Formula & Symmetry & Method & Result & experiment \\
\hline
monoclinic Li10Be2O7 & No. 5 & PBE & magnetic moment per atom 0.0 μB per atom & - \\
cubic dichromium pentoxide (Cr2O5) & No. 199 & r2SCAN+U & average volume per atom 27 Å³ per atom & - \\
tetragonal CsSn2Cl5 & No. 140 & r2SCAN+rVV10 & calculated VBM–CBM gap 3.2 eV & - \\
monoclinic bismuth chromite (BiCrO3) & No. 5 & PBE+U & site magnetic moment (max.) 2.26 μ_B; magnetization 0.37 T; E(lowest non-FM order) − E(FM) 3 meV per magnetic atom & BiCrO3 (C2/c): saturation moment per atom 0.01 μB (in a saturating field, approximate weak net moment of antiferromagnet, below 120 K); BiCrO3 (C2/c): ordered moment 2.55 μB (for Cr, by neutron diffraction) \\